DFT results

[r2SCAN+U] V4Nb5O12 in Pm: volume = 12 Å³ per atom
[DFT (r2SCAN)] Fe2Ni in P-3m1, (11-20) surface: surface energy = 2.3 J/m²
[r2SCAN+rVV10] Tl10Hf5O2F30 in P-1: energy of formation = -2.9 eV per atom
[hybrid DFT (HSE06)] Al6Cu6Si11P20Se4 in P1: net moment = 0.0 μB per atom
[hybrid DFT (HSE06)] yttrium digermanate (Y2Ge2O7) in C2/m: calculated band gap = 5.9 eV
[r2SCAN+U] Cr7Au3O12 in P-62m: volume = 11 Å³ per atom
[hybrid DFT (HSE06)] Mg2Cu3SbO6 in R-3c: volume = 12 Å³ per atom
[hybrid DFT (HSE06)] Cu2RaO4 in Cmmm: calculated band gap = 2.7 eV
[Boltzmann equation in the hybrid HSE06] Ga4InN5 in I-4, temperature: 300: mean lattice thermal conductivity at 300 K by the Boltzmann equation in HSE06 = 84.10 W/(m K), lattice thermal conductivity in its worst direction at 300 K by the Boltzmann equation in HSE06 = 83.08 W/(m K), ratio of the best direction's lattice thermal conductivity to the worst's at 300 K by the Boltzmann equation in HSE06 = 1.02, mean width of the phonons, as a share of their frequency, at 300 K by the Boltzmann equation in HSE06 = 0.21 %, share of the lattice thermal conductivity that is tunnelling between modes at 300 K by the Boltzmann equation in HSE06 = 0.13 % [measured: Ga4InN5 (alloy, P63mc): thermal conductivity = 4.7 W/(m K) (film, doped, 125 nm, along c, 295 K, time-domain thermoreflectance)]
[linear response in r2SCAN] Mg3B5C in R32: electron-phonon coupling λ = 0.19
[r2SCAN+U] GaMnBiO5 in P-1: shear modulus = 66 GPa, Young's modulus = 170 GPa
[HSE06, without spin-orbit coupling] AlSiCN in Pmn21, wavelength: 248, thickness: 2000, diameter: 50, bias: 3, gap: HSE06, bands: semilocal: calculated band gap in the photodiode = 4.03 eV
[HSE06 with spin-orbit coupling] GaGeSe in P-3m1: calculated band gap = 0.7 eV
[hybrid DFT (HSE06)] Sc6Si10O29 in P-1: calculated least direct gap = 6.67 eV
[DFT (r2SCAN)] Tb4Na5Si4O16F in I-4: volume = 12 Å³ per atom
[r2SCAN+rVV10] SiSe4 in I-42d: energy of formation = -0.2 eV per atom
[DFT (r2SCAN)] KMgPO4 in Pna21, (010) surface: surface energy = 0.6 J/m²
[Boltzmann equation in PET-MAD, on a structure that the potential relaxed and DFT didn't] Mo3HfCs2O12 in R32, temperature: 300: share of the lattice thermal conductivity that is tunnelling between modes at 300 K by the Boltzmann equation in a learned potential = 26.65 %, share of the heat-carrying phonons' scattering that is by four-phonon collisions at 300 K by the Boltzmann equation in a learned potential = 10.7 %, free path beyond which half of the heat is carried at 300 K by the Boltzmann equation in a learned potential = 3.6 nm, lattice thermal conductivity along a at 300 K by the Boltzmann equation in a learned potential = 1.34 W/(m K), lattice thermal conductivity along b at 300 K by the Boltzmann equation in a learned potential = 1.34 W/(m K), lattice thermal conductivity along c at 300 K by the Boltzmann equation in a learned potential = 1.83 W/(m K)
[DFT (r2SCAN)] InFeCu2Se4 in P-4m2: bulk modulus = 66 GPa
[r2SCAN+rVV10] CsLiBe2I4Cl2 in P1: energy of formation = -1.3 eV per atom
[DFT (r2SCAN)] BaSn in Cmcm, (010) surface: surface energy = 0.3 J/m²
[DFT (r2SCAN)] GaZnSrSi5As2 in P3m1 (remark: without scattering by electrons; metallic, and in good metals electrons carry most of the heat; the lattice part leaves out scattering by electrons, so may be too high): lattice thermal conductivity along a at 300 K by the Boltzmann equation in r2SCAN = 12.48 W/(m K), lattice thermal conductivity along b at 300 K by the Boltzmann equation in r2SCAN = 12.48 W/(m K), lattice thermal conductivity along c at 300 K by the Boltzmann equation in r2SCAN = 1.05 W/(m K), mean lattice thermal conductivity with one isotope of each element at 300 K by the Boltzmann equation in r2SCAN = 9.20 W/(m K), lattice thermal conductivity in its best direction at 300 K by the Boltzmann equation in r2SCAN = 12.48 W/(m K)
[HSE06+D3] ZnPtW2S8 in P42/mcm: calculated band gap = 1.8 eV
[r2SCAN+U] bixbyite Ti2O3 in Ia-3: calculated Kane energy of the transition across the least direct gap = 0.00 eV, calculated height of the onset of absorption above the band gap = 0.20 eV, birefringence at 589 nm = 0.000, refractive index at 589 nm = 2.14
[r2SCAN+rVV10] matlockite-type bismuthyl iodide: shear modulus = 22 GPa, Young's modulus = 56 GPa
[DFT (r2SCAN)] tin(IV) oxide (SnO2) in Pbcn: density = 6.95 g/cm³, energy above competing phases = 11 meV/atom, cohesive energy = 4.84 eV/atom [measured: SnO2 (P42/mnm): cohesive energy = 330 kcal/mol (atomization energy per formula unit); SnO2 (cassiterite, P42/mnm): density = 6.992 g/cm³ (299 K, X-ray diffraction)]
[DFT (r2SCAN)] Ge4W3N9 in P-6m2: width of the clear window above the lowest plasmon = 0.30 eV, width of the hyperbolic range of photon energy = 0.49 eV, chroma C* = 3, lightness L* = 58, redness a* = -2, yellowness b* = 2
[r2SCAN+rVV10] TmCaNaS3 in Imm2: shear modulus = 43 GPa, Young's modulus = 105 GPa
[r2SCAN+rVV10] La7Te8 in Fm-3m, wavelength: 633, thickness: 10: least plasma energy over polarisations = 3.25 eV, ratio of the second-greatest to the greatest of the three principal plasma energies = 1, reflectance at 633 nm = 17 %, plasmonic quality −ε1/ε2 at 633 nm = 0.00, lightness L* = 47, redness a* = 4
[r2SCAN+rVV10] BiLa2O2 in I4/mmm: net moment = 0.0 μB per atom
[r2SCAN+rVV10] TiYSi in P4/nmm: energy of formation = -0.8 eV per atom
[hybrid DFT (HSE06)] Zn5Rb2O6 in P-4m2: calculated least direct gap = 2.45 eV, density = 5.14 g/cm³, energy above competing phases = 112 meV/atom